## Cs2CdI4 (C222_1)
HISS results
theoretical band gap by HISS: 4.46 eV
theoretical excess of the least direct gap over the band gap by HISS: 0.00 eV

## BaCrReO6 (F-43m)
r2SCAN+U results
net magnetic moment: 0.00 μB/atom

## Ti3Co4Si4 (Immm)
DFT (PBE) results
density: 5.77 g/cm³
cohesive energy: 5.66 eV/atom
states at Fermi level: 0.80 per eV per atom

## NaGdSiS4 (Pnma)
DFT (r2SCAN) results
formation energy: -1.52 eV/atom

## Th6Mn23-type Hf6Co23
DFT (r2SCAN) results
formation energy: -0.21 eV/atom

## TlVMo3S8 (R-3m)
DFT (r2SCAN) results
volume: 22.6 Å³/atom

## KPt2Zn2 (P-3m1)
DFT (r2SCAN) results
volume: 23.0 Å³/atom

## SnNb5Se8 (C2/m)
DFT (r2SCAN) results
net magnetic moment: 0.00 μB/atom

## AgBiI4 (P2/m)
HSE06+D3 results
volume: 35.4 Å³/atom

## YBi3Fe4O12 (Pm)
r2SCAN+U results
density: 6.80 g/cm³
energy above competing phases: 38 meV/atom

## RbSn (C2/c)
DFT (r2SCAN) results
net magnetic moment: 0.00 μB/atom

## CuICl (Cm)
r2SCAN+rVV10 results
density: 4.73 g/cm³
energy above competing phases: 32 meV/atom
cohesive energy: 2.75 eV/atom

## FeIrBr6 (P-31c)
r2SCAN+U+rVV10 results
formation energy: -0.53 eV/atom

## Cs2RuH5 (C2/m)
DFT (r2SCAN) results
volume: 19.0 Å³/atom

## InOF (F-43m)
hybrid DFT (HSE06) results
theoretical least direct gap: 3.31 eV

## LuMg2TaN4 (C2)
G0W0 with spin-orbit coupling results
theoretical band gap: 1.50 eV

## CuFeO(PO4) (C2/c)
r2SCAN+rVV10 results
density: 4.40 g/cm³
energy above competing phases: 34 meV/atom
cohesive energy: 5.16 eV/atom

## Sc2RuB6 (P2/m)
DFT (PBE) results
formation energy: -0.67 eV/atom

## NaAlH4 (Cmcm)
DFT (r2SCAN) results
volume: 10.3 Å³/atom
experiment: NaAlH4 (I41/a): volume = 11.92 Å³/atom (diffraction)

## CNBr (Pmmn)
r2SCAN+D4 results
density: 2.66 g/cm³
energy above competing phases: 525 meV/atom
experiment: density = 2.015 g/cm³ (293 K)

## CsCuMnF5 (Imma)
r2SCAN+U results
net magnetic moment: 0.50 μB/atom

## Y3AsTe2Cl2 (Cmmm)
DFT (r2SCAN) results
net magnetic moment: 0.00 μB/atom

## Ta2CrCAs (Cmcm)
DFT (r2SCAN) results
net magnetic moment: 0.00 μB/atom

## cubic RbCdF3 (Pm-3m)
DFT (r2SCAN) results
volume: 17.2 Å³/atom

## Cs2LiAl3F12 (P4332)
r2SCAN0 results
volume: 13.2 Å³/atom
experiment: Cs2LiAl3F12 (R-3m): volume = 13.71 Å³/atom (diffraction)

## ordered BiSbTe1.5Se1.5 (R-3m)
r2SCAN+D4 results
density: 6.82 g/cm³
energy above competing phases: 9 meV/atom
states at Fermi level: 0.02 per eV per atom

## quadruple perovskite LaCu3Fe4O12
DFT (PBE) results
largest atomic moment: 2.49 μB
magnetisation: 0.65 T
size of the spin polarisation at Fermi level: 32 %
lead of parallel spins over the best other order: 90 meV per magnetic atom
experiment: ordered moment = 4 μB (for Fe, 50 K, neutron powder diffraction)

## SrCaCu (P2_1/m)
DFT (r2SCAN) results
density: 3.13 g/cm³
cohesive energy: 2.53 eV/atom
states at Fermi level: 0.65 per eV per atom

## La2LuAlO6 (C2/m)
DFT (r2SCAN) results
net magnetic moment: 0.00 μB/atom

## TiMoBr2Cl4 (C2)
r2SCAN+U+rVV10 results
theoretical band gap: 1.82 eV

## Si2NHCl6 (Cm)
r2SCAN+D4 results
volume: 25.5 Å³/atom

## Pm2Bi4O9 (C2/m)
DFT (r2SCAN) results
volume: 15.4 Å³/atom